Computed values

Crystal & Space group & System & Theory & Remark & Result & measured \\
\hline
TaSbO5 & I4mm & - & DFT-PBEsol & - & computed smallest direct gap 1.639 eV & - \\
ordered Ga$_{0.2}$Al$_{0.8}$Sb & #160 & - & PET-OMat-S (machine-learned potential) & - & lowest optical phonon at the zone centre (negative if imaginary) 34.81 cm⁻¹ & - \\
Ru-Ni-Pb compound RuNi$_{2}$Pb & #225 & - & DFT-PBE & - & volume 14.6 Å³/atom & - \\
BaPbTi2O6 & Pmm2 & +1.5% shear strain between [001] and [010] & DFT-PBEsol & - & energy relative to the unstrained cell 0.721 meV/atom; shear stress 1.227 GPa & - \\
GeSi5N8 & Pm & +2.25% shear strain between [010] and [001] & GFN1-xTB (tight binding) & - & mean electron effective mass 0.89 m_e & - \\
monoclinic LiYO2 & P21/c & -2.4% biaxial strain in the (001) plane & DFT-PBE & - & volume 12.8 Å³/atom & unstrained LiYO2 (P21/c): volume = 12.87 Å³/atom (diffraction) \\
ordered W$_{0.5}$Mo$_{0.5}$Se$_{2}$ & - & ultrathin sheet, uniaxially strained in-plane by +1.2%, normal to a shortest lattice vector & hybrid DFT (HSE06) & - & computed band gap 2.04 eV & - \\
Ge$_{2}$N$_{2}$O & #36 & biaxially strained by -3% in the (010) plane & AM05 & - & mean electron effective mass 0.33 m_e & - \\
B2 RuAl & - & - & DFT-PBEsol & - & lattice constant a 2.975 Å; density 8.075 g/cm³; mean distance to the nearest neighbour 2.577 Å & a = 2.992 Å (quoted from Fleischer et al.), density = 7.95 g/cm³ (B2) \\
ordered Mg$_{0.25}$Zn$_{0.75}$S & #6 & - & DFT (r2SCAN) & - & mean electron effective mass 0.22 m_e & - \\
ZnGeCl$_{6}$ & - & ultrathin sheet & DFT-PBEsol & - & ionization energy 7.63 eV & - \\
Ga$_{5}$Al$_{2}$NAs$_{6}$ & #8 & - & GFN1-xTB (tight binding) & doubtful & bulk modulus 63 GPa & - \\